Simulation summary

* NiRu2 (space group I4/mmm): HSE06 calculated bandgap 0.00 eV
* ZnSn2PbS4 (space group Cm), +3% biaxial strain in (100), no Poisson relaxation: r²SCAN average nearest-neighbor distance 2.494 Å, minimum first-shell distance around Pb 2.739 Å, longest Pb bond length in the first coordination shell 3.481 Å
* Ca2PCl (space group R-3m): PBEsol D_calc 2.470 g/cm^3, average nearest-neighbor distance 2.852 Å, lattice parameter a 4.135 Å, c-axis lattice parameter 19.97 Å, mean distance d_avg of the 6 nearest atoms from the Cl site 3.043 Å
* Cs2AgInCl6 double perovskite (space group Fm-3m), on the lattice of Cs2AgBiCl6: PBEsol (remark: without LO-TO splitting) top zone-centre optical mode 242 cm-1 [lab value: unstrained Cs2AgInCl6 (Fm-3m): highest zone-centre phonon = 298 cm⁻¹ (powder, Raman spectroscopy)]
* Al2In4AsP5 (space group P3m1): SCAN cell volume per atom 24.1 Å³ per atom
* CdNaCsO2 (space group C2/m): CAM-B3LYP cell volume per atom 19.1 Å³ per atom
* HfRb2Br6 (space group I4/m): TASK (remark: doubtful) hole conductivity effective mass (directional harmonic mean) 1.774 m0
* PdAuCu2 (space group R3m): r²SCAN cell volume per atom 14.1 Å³ per atom
* Zn5Sr (space group P6/mmm): PET-OMat-S (machine-learned potential) heat of formation -0.21 eV atom⁻¹
* AuSn2I7 (space group P-1): SG4 calculated bandgap 0.64 eV
* HgBa4 (space group I4/m): PBEsol heat of formation -0.25 eV atom⁻¹
* Al4CuPtTi2 (space group Amm2): r²SCAN cell volume per atom 15.5 Å³ per atom
* Zn4Mg2SrBaGe4 (space group C2/m): PBEsol calculated bandgap 0.00 eV
* CuCoWTi (space group Pmmm), uniaxial strain ∥ [001]: +2%: r²SCAN cell volume per atom 13.2 Å³ per atom
* FeMn2Ta3 (space group P4/mmm): PBEsol cell volume per atom 13.8 Å³ per atom
* GaAl4N5 (space group Immm), biaxial ε∥ = -1.2%, (001) plane: r²SCAN longest Ga bond length in the first coordination shell 2.074 Å, lattice strain perpendicular to the (001) planes 0.384 %
* SnGeSi4 (space group P3m1): PBEsol Voigt–Reuss–Hill shear modulus 50.20 GPa, E_Hill 123.6 GPa, c11 148.2 GPa, c12 42.66 GPa, c13 35.68 GPa, c33 164.7 GPa
* Cd3Te2Cl2 (space group I213): PET-MAD-S 1.6 (machine-learned potential) (remark: without LO-TO splitting) top zone-centre optical mode 192 cm-1
* Bi2Al3AgTe2 (space group P-4m2): PET-MAD-S 1.6 (machine-learned potential) c44 25.90 GPa, Poisson's ratio (Voigt–Reuss–Hill average) 0.306, polycrystalline P-wave velocity 3.545 km/s, transverse elastic wave velocity in the polycrystal 1.872 km/s, elastic Debye temperature θD 197.1 K
* RhRu (space group P4/mmm): r²SCAN bulk modulus B0 311 GPa
* MgKCsSe2 (space group I-4m2): HSE12 calculated bandgap 2.68 eV
* Zn2HgCdSe4 (space group Amm2): PET-OMat-S (machine-learned potential) lowest zone-centre optic mode frequency (negative when imaginary) 25.85 cm-1, average κL at 300 K 2.261 W/m-K, average lattice thermal conductivity of the isotopically pure crystal at 300 K 2.292 W/m-K
* YGa4AlAs6 (space group P3m1): LDA electron band mass 0.08 m0
* CaSrTe6 (space group P-4): PBEsol hole conductivity effective mass (directional harmonic mean) 0.594 m0, Voigt–Reuss–Hill shear modulus 19.42 GPa, E_Hill 49.56 GPa, c11 54.85 GPa, c12 35.10 GPa
* wurtzite CdS, shear strain of +0.75% between the [0001] and [1-100] directions: r²SCAN (remark: without LO-TO splitting) top zone-centre optical mode 297 cm-1 [lab value: CdS (F-43m): highest zone-centre phonon = 246 cm⁻¹ (film, 4.1 nm, 100 K, in situ resonant Raman)]
* SrBaFr2F6 (space group Fm-3m), biaxial ε∥ = +2%, (111) plane: HSE06 (remark: without LO-TO splitting) top zone-centre optical mode 404 cm-1
* Hf10ZnCd (space group I4/mmm): PBEsol bulk modulus B0 108 GPa
* ZnCuSr2 (space group R3m): r²SCAN+D3(BJ) bulk modulus B0 24 GPa
* Ba2Lu2O5 (space group P4/mmm): r²SCAN cell volume per atom 17.2 Å³ per atom
* Ir2Rh (space group I4/mmm): PBEsol average DOS within approximately ±0.2 eV of the Fermi level 0.990 states/eV per atom, avg. Fermi velocity vF 6.164 10⁵ m/s, unscreened plasma energy averaged over polarisation directions 9.432 eV, basal-plane Drude plasma energy ħω_p 9.707 eV, c-axis Drude plasma frequency 8.858 eV, direction-averaged ρλ 4.127 10⁻¹⁶ Ω m²
* Bi2Zr2ZnMg (space group Imma): HSE06 heat of formation -0.40 eV atom⁻¹
* MnCd2S3 (space group P63mc): PET-OMat-S (machine-learned potential) (remark: not the ground state) bulk modulus B0 55 GPa